With DFT-PBEsol, we obtain for SrIn2P2 (P63/mmc) (+3% uniaxial strain along [0001]) a m_h* (harmonic average over directions) of 0.096 m_e, a strain energy E_s of 6.475 meV per atom and a uniaxial stress (+ tensile, − compressive) of 2.727 GPa.
With HSE06@PBE, we obtain for tetragonal ordered BaHf0.5Zr0.5O3 (P4/mmm, #123) (-1.5% [110] uniaxial strain) a calculated E_gap of 5.09 eV.
With DFT (r2SCAN), we obtain for orthorhombic CdHgZnTe3 (Imm2, #44) (biaxial ε_∥ = +3%, (001) plane) a m_h* (harmonic average over directions) of 0.153 m_e, a strain energy E_s of 7.769 meV per atom and a mean in-plane stress σ_∥ (positive = tensile) of 1.249 GPa.
With HSE03, we obtain for SnGe2O6 (C222) a calculated smallest valence-to-conduction band gap at the same k-point of 4.118 eV.
Calculations on monoclinic ordered In0.5Al1.5BN3 (Cm, #8) (in the unit cell of GaAl3B2N6) with PBE0@PBE yield a calculated E_gap of 3.31 eV.
With DFT-PBE, we obtain for trigonal Hf2NbO6 (P-3m1, #164) ([0001] axis strained by -3.6%, remaining dimensions unchanged) (remark: doubtful) a strain energy E_s of 15.81 meV per atom.
With DFT-PBE, we obtain for trigonal In3PAs2 (P3m1, #156) (P3m1 chemical order, 33% hetero-pairs) (remark: doubtful: it includes the strain energy of another functional's geometry) an E − E(P63mc ordering) of -0.016 meV per atom.
With DFT-PBEsol, we obtain for TiGe (F-43m) (remark: without LO-TO splitting) a highest optical phonon frequency at Γ of 248 cm^-1.
With DFT-PBEsol, we obtain for a freestanding sheet of FeGaO2Br2 a net magnetization of 0.00 μB/atom.
With GFN1-xTB (tight binding), we obtain for hexagonal boron nitride a V/N of 9.2 Å³/atom. In experiments on it, the volume is 9.04 Å³/atom (diffraction).
With GLLB-SC, we obtain for AgAuF4 (I4/mcm) a CBM effective mass of 2.36 m_e.
With DFT (LDA), we obtain for Ru2NiAl3 (Cmmm) (+1.5% biaxial strain in the (001) plane) a V/N of 12.7 Å³/atom.